At the PBEsol level, a (110) surface slab of aluminum nitride AlN (about 11 Å thick, with B for the outermost Al) shows a calculated direct gap Eg,dir of 1.435 eV.
At the rev-vdW-DF2 level, an atomically thin sheet of rhombohedral GeSb₂Se₂Te₂ (space group #160) (2 layers) (remark: doubtful: the gap is so narrow that the bands may be crossed or inverted) shows a calculated direct gap Eg,dir of 0.074 eV.
At the PBE+D3 level, an atomically thin sheet of trigonal ordered GaSe₀.₅S₀.₅ (space group #156) (2 layers) shows a calculated direct gap Eg,dir of 1.708 eV.
At the LDA level, cubic AlAs shows a calculated direct gap Eg,dir of 1.576 eV. Experiment gives it a smallest direct gap of 3.1 eV (300 K, at Gamma).
At the HSE06@PBE level, the antifluorite Li₂O(111) surface (8.0 Å film) shows a calculated direct gap Eg,dir of 4.298 eV.
At the r2SCAN level, the trigonal lanthanum yttrium oxide LaY₃O₆(112̄0) surface (space group #156) (3.7 Å film) shows a calculated direct gap Eg,dir of 3.421 eV.
According to PBE0@PBE, monoclinic In₂GaAlAs₃P (space group #8) has a calculated direct gap Eg,dir of 1.873 eV.
According to HSE06, an atomically thin sheet of 3R-MoSSe (2 layers) has a calculated direct gap Eg,dir of 1.340 eV.
According to r2SCAN, orthorhombic cesium sulfide Cs₂S₃ (space group #36) has a calculated direct gap Eg,dir of 1.740 eV.
According to HSE03, an atomically thin sheet of rhombohedral ordered In₀.₅Ga₀.₅Se (space group #160) (4 layers) has a calculated direct gap Eg,dir of 1.210 eV.
At the RPBE level, the (001) surface of ZrTiO4 (space group P21) (10.3 Å film) shows a calculated direct gap Eg,dir of 2.684 eV. In experiments on bulk ZrTiO4 (alloy, Pbcn), the band gap is 3.65 eV (diffuse reflectance at room temperature).
According to HSEsol, the trigonal ZnSiN₂(112̄0) surface (space group #156) (6.1 Å film) has a calculated direct gap Eg,dir of 2.560 eV.
According to vdW-DF, a (100) surface slab of ordered Ga₀.₄Al₀.₆As (about 8 Å thick ({110} on the underlying cubic axes), with P for the outermost As) has a calculated direct gap Eg,dir of 1.433 eV.
At the SCAN level, Al3InN4 (space group Cm) shows a calculated direct gap Eg,dir of 2.724 eV.
At the PBEsol0 level, a (11-20) film of AlBN2 (about 8 Å thick ({110} on the underlying cubic axes), with As for the outermost Al) shows a calculated direct gap Eg,dir of 4.569 eV.
At the WC level, monoclinic ordered Ge₀.₈Si₀.₂ (space group #12) shows a calculated direct gap Eg,dir of 0.162 eV. In experiments on Ge0.8Si0.2 (hexagonal (lonsdaleite, 2H) random alloy, P63/mmc), the band gap is 0.57 eV (nanostructure, 4 K, photoluminescence).
At the HSE06 level, α-V2O5 (space group Pmmn) shows a calculated direct gap Eg,dir of 3.576 eV. Experiment gives it a smallest direct gap of 2.3 eV (powder, diffuse reflectance).
At the PW91 level, the (001) face of galena (PbS) (space group #225) (11.8 Å film) shows a calculated direct gap Eg,dir of 1.233 eV. In the lab, bulk PbS (rocksalt, Fm-3m) shows a smallest direct gap of 0.41 eV (300 K).
At the HSE06@PBE level, the cubic K₃Sb(110) surface (space group #225) (8.9 Å film) shows a calculated direct gap Eg,dir of 0.734 eV. Experiment gives K3Sb (cubic, Fm-3m) a band gap of 1.4 eV (p-type photocathode).
According to PBE0@PBE, the chalcopyrite AgGaS₂(110) surface (8.2 Å film) has a calculated direct gap Eg,dir of 3.426 eV. As measured, bulk AgGaS2 (chalcopyrite, I-42d) has a band gap of 2.73 eV (300 K).
At the HSE06@PBE level, the cubic K₂SiF₆(110) surface (5.8 Å film) shows a calculated direct gap Eg,dir of 8.795 eV. Experimentally, bulk K2SiF6 (Fm-3m) has an optical gap of 9.6 eV (powder, 7.3 K, exciton peak in synchrotron VUV luminescence excitation spectrum).
At the HSE06@PBE level, the HT-clinoenstatite MgSiO₃(001) surface (4.9 Å film) shows a calculated direct gap Eg,dir of 5.131 eV. When bulk MgSiO3 (enstatite, Pbca) is measured, the band gap is 8.8 eV (300 K, normal-incidence specular reflectance).
According to HSE03, the α-CuInSe₂(110) surface (10.2 Å film) has a calculated direct gap Eg,dir of 1.270 eV. Experimentally, bulk CuInSe2 (I-42d) has a band gap of 1.0 eV.
According to TPSS, orthorhombic gallium aluminum antimonide Ga₂AlSb₃ (space group #44) has a calculated direct gap Eg,dir of 0.595 eV.
At the HSE06@PBE level, trigonal ordered CdSe₀.₅Te₀.₅ (space group #156) shows a calculated direct gap Eg,dir of 0.825 eV.
At the rev-vdW-DF2 level, an atomically thin sheet of monoclinic Ga₃Se₂S (space group #8) (2 layers) shows a calculated direct gap Eg,dir of 1.574 eV.
According to revPBE, the orthorhombic Ga₂AlNP₂(100) surface (space group #44) (7.3 Å film) has a calculated direct gap Eg,dir of 0.528 eV.
According to HSE06+D3(BJ), rhombohedral Ga₃AlP₂As₂ (space group #160) has a calculated direct gap Eg,dir of 2.048 eV.
According to PBE, the tetragonal Bi₂O₂S(101) surface (space group #139) (7.4 Å film) has a calculated direct gap Eg,dir of 2.067 eV.
According to RPBE, the ZB GaAs(110) surface (18.1 Å film) has a calculated direct gap Eg,dir of 0.907 eV. Measurements on bulk GaAs (zincblende, F-43m) find a band gap of 1.42 eV (300 K, spectroscopic ellipsometry).
At the PBE0@PBE level, the antifluorite Li₂Se(111) surface (10.3 Å film) shows a calculated direct gap Eg,dir of 4.726 eV.
According to HSE06@PBE, the trigonal Ga₃P₂As(112̄0) surface (space group #156) (5.8 Å film) has a calculated direct gap Eg,dir of 1.212 eV.